Calculated properties

Crystal & Space group & Case & Method & Result & experiment \\
\hline
cubic V-W-Cr compound V2WCr & F-43m & - & r2SCAN & calculated bandgap 0.0 eV & - \\
orthorhombic Cd2BeTe3 (cadmium beryllium telluride) & Cmc2_1 & temperature: 300 & Boltzmann equation in r2SCAN & average lattice thermal conductivity at 300 K from the Boltzmann transport equation with r2SCAN 4.56 W/m-K; smallest principal value of the lattice thermal conductivity tensor at 300 K calculated with the r²SCAN functional 4.32 W/m-K; ratio of maximum to minimum directional lattice thermal conductivity at 300 K from the Boltzmann transport equation with the r2SCAN functional 1.12; r2SCAN BTE mode-averaged phonon linewidth normalized by frequency at 300 K 1.02 %; relative coherence contribution to the lattice thermal conductivity at 300 K (BTE, r2SCAN) 1.51 % & - \\
Bi12TiO20 & I23 & - & r2SCANh & static relative permittivity 43 & static permittivity = 47 \\
rhombohedral Hf4N3 (hafnium nitride) & R-3m & - & r2SCAN & lowest principal value of ρ_e-ph at 300 K from the r2SCAN functional 27.35 μΩ cm & - \\
tetragonal La-Mg compound La4Mg & I4/mmm & - & r2SCAN & max. atomic moment 0.25 Bohr magnetons; saturation magnetisation μ_0M_s 0.04 T; abs((N_↑ − N_↓)/(N_↑ + N_↓)) at E_F 13 %; energy by which FM order is favored over the best competing order 19 meV per magnetic atom & - \\
Zr4PbC3 & R-3m & - & r2SCAN & E_form -0.9 eV atom⁻¹ & - \\
tetragonal Sr2MnMoO6 (strontium manganese molybdenum oxide) & I4/mmm & - & r2SCAN & mass density 5.72 g cm⁻³; formation energy with respect to competing phases 18 meV per atom; cohesive energy E_c 5.61 eV atom⁻¹ & Sr2MnMoO6 ((NH4)3FeF6 type, Fm-3m): density = 5.516 g/cm³ (X-ray density) \\
tetragonal Fe-Co compound Fe8Co & I4/mmm & (100) surface plane & r2SCAN & WF 3.7 eV & - \\
tetragonal BaInAlTe4 (barium indium aluminum telluride) & P4/nbm & - & Boltzmann equation in r2SCAN & relative coherence contribution to the lattice thermal conductivity at 300 K (BTE, r2SCAN) 4.92 %; ratio of maximum to minimum directional lattice thermal conductivity at 300 K from the Boltzmann transport equation with the r2SCAN functional 1.69; smallest principal value of the lattice thermal conductivity tensor at 300 K from the Boltzmann transport equation with r²SCAN 1.28 W/m-K; r2SCAN BTE mode-averaged phonon linewidth normalized by frequency at 300 K 1.50 %; mean phonon thermal conductivity at 300 K calculated with the r2SCAN functional 1.58 W/m-K & - \\
VPt3 & Pm-3m & - & r2SCAN & magnetic moment 0.3 μ_B/atom & saturation moment per atom = 0.025 μB (4.2 K, high-field magnetization to 150 kOe) \\
tetragonal Zn3BeTe4 (zinc beryllium telluride) & I-42m & - & r2SCAN & mass density 5.51 g cm⁻³; formation energy with respect to competing phases 7 meV per atom; cohesive energy E_c 2.70 eV atom⁻¹ & - \\
orthorhombic Y4BiSe2 (yttrium bismuth selenide) & Cmcm & - & r2SCAN & shear elastic modulus 28 GPa; Young modulus 74 GPa & - \\
cubic Li-Ir-Al compound LiIrAl2 & Fm-3m & - & r2SCAN & atomic volume 13 Å3/atom & volume = 13.54 Å³/atom (diffraction) \\
cubic ordered InSb0.25P0.75 & P-43m & (211) surface plane & r2SCAN+rVV10 & γ_surf 0.9 J m⁻² & - \\
SrAgTeF & P4/nmm & - & r2SCAN & mass density 6.24 g cm⁻³; formation energy with respect to competing phases -17 meV per atom; cohesive energy E_c 4.10 eV atom⁻¹ & - \\
2H-FeAgO2 & - & - & r2SCAN+U & E_form -1.2 eV atom⁻¹ & - \\